Calculated properties

Q: What does PBE+U give for KCuVO3 in C2/c?
A: The volume is 16.5 Å³/atom.

Task: estimate the AM05 result for zirconium disulfide (ZrS2) in Pa-3 (remark: doubtful: it includes the strain energy of another functional's geometry).
Answer: energy relative to the P42/nmc structure 76.02 meV/atom

Q: What does DFT (LDA) give for NaCl-type sodium hydride ((001)-plane biaxial strain: +2%)?
A: The lowest optical phonon at the zone centre (negative if imaginary) is 489.9 cm⁻¹ and the mean electronic relative permittivity is 3.337.

Q: What does CHGNet 0.3.0 (machine-learned potential) give for In6WO12 in R-3 (ε_[11-20] = -1%, uniaxial)?
A: The volume is 12.8 Å³/atom.
As measured, unstrained In6WO12 (R-3) has a volume of 12.19 Å³/atom (diffraction).

Q: What does DFT (PBEsol) give for bismuth tungstate (Bi2WO6) in Cmce (ε_[001] = +2%, uniaxial)?
A: The computed smallest direct gap is 0.812 eV.

Q: What does DFT (PBEsol) give for a two-dimensional structure of cupric oxide (CuO) (at the lattice parameters of SnO)?
A: The density of states within about 0.2 eV of the Fermi level is 0.433 states/eV per atom.

Task: estimate the DFT (PBE) result for In3P2Sb in P3m1 (remark: without LO-TO splitting).
Answer: highest zone-center phonon 296 cm-1
In the lab, In3P2Sb (alloy, F-43m) shows a highest zone-centre phonon of 295 cm⁻¹ (film, room-temperature Raman scattering).

Task: estimate the DFT (PBEsol) result for SrZn2Sb2 in P-3m1 (under 6 GPa pressure) (remark: doubtful).
Answer: density of states within about 0.2 eV of the Fermi level 0.043 states/eV per atom

Q: What does DFT (PBEsol) give for AgCu2Au in P3m1 ((10-10)-plane biaxial strain: -2.4%) (remark: doubtful)?
A: The energy relative to the unstrained cell is 11.12 meV/atom and the mean in-plane stress, positive in tension is -4.936 GPa.

Task: estimate the PBE+U result for LiCr4Co3O12 in Im-3.
Answer: volume 9.9 Å³/atom

Q: What does DFT (PBE) give for tetragonal Tl-2201?
A: The volume is 16.6 Å³/atom.
Measurements on Tl2Ba2CuO6 (Cmce) find a volume of 15.87 Å³/atom (diffraction).

Q: What does PBE+D3(BJ) give for Cd2SeSO8 in Amm2?
A: The hole mass (harmonic mean over directions) is 1.716 m_e.

Task: estimate the DFT (r2SCAN) result for ScZnAlO4 in R3m (-1% biaxial strain in the (0001) plane).
Answer: volume 10.7 Å³/atom

Task: estimate the PET-OMAD-S (machine-learned potential) result for a two-dimensional structure of tin monoxide (SnO) (under an in-plane biaxial strain of +4%).
Answer: lowest optical phonon at the zone centre (negative if imaginary) 101.4 cm⁻¹

Q: What does HSE06@PBE give for inverse perovskite LiSrH3 in Pm-3m?
A: The computed smallest direct gap is 4.048 eV.

Task: estimate the HSEsol result for tetragonal SrHfO3 in I4/mcm (-0.75% biaxial strain in the (001) plane).
Answer: computed band gap 5.71 eV
Measurements on unstrained SrHfO3 (cubic perovskite, Pm-3m) find a band gap of 6.1 eV.

Q: What does DFT (r2SCAN) give for Ga2Al5As7 in C2?
A: The computed smallest direct gap is 2.098 eV.

Q: What does DFT (PBE) give for Ga5AlN5P in Cm ([010] axis strained by +1%, remaining dimensions unchanged)?
A: The mean distance to the nearest neighbour is 1.995 Å, the shortest distance from N to its first shell of neighbours is 1.941 Å and the longest distance from N to its first shell of neighbours is 2.097 Å.

Q: What does DFT (PBEsol) give for manganese gallium selenide (MnGa2Se4) in I-42m (remark: not the ground state)?
A: The computed band gap is 0.23 eV.
As measured, MnGa2Se4 (defective chalcopyrite, I-4) has a band gap of 2.67 eV (single crystal, 0 K, temperature-dependent optical absorption).

Task: estimate the rigid-ion Morse (force field) result for GeSi3O8 in C2/m (+3% biaxial strain in (100), no Poisson relaxation).
Answer: energy relative to the unstrained cell 33.85 meV/atom and mean in-plane stress, positive in tension 19.68 GPa

Q: What does BLYP give for tungsten(VI) oxide (WO3) in P1 ((001)-plane biaxial strain: -0.75%)?
A: The hole mass (harmonic mean over directions) is 2.550 m_e.

Q: What does PET-OMat-S (machine-learned potential) give for PtPdNi2Ge4 in Pm?
A: The shear modulus (Hill average) is 42.10 GPa, the Young's modulus (Hill average) is 113.5 GPa, the Poisson's ratio (Hill average) is 0.348, the longitudinal speed of sound in a polycrystal is 4.335 km/s, the transverse speed of sound in a polycrystal is 2.094 km/s and the elastic Debye temperature is 282.0 K.

Q: What does DFT (PBE) give for D022 NbPd3 ((100)-plane biaxial strain: +1.2%)?
A: The density of states within about 0.2 eV of the Fermi level is 0.487 states/eV per atom, the mean Fermi velocity is 4.478 10⁵ m/s, the energy relative to the unstrained cell is 3.189 meV/atom and the mean in-plane stress, positive in tension is 2.593 GPa.

Q: What does PBE+U give for Sr2CoCr2O6 in I4/mmm?
A: The largest spin moment on one atom is 3.530 μB.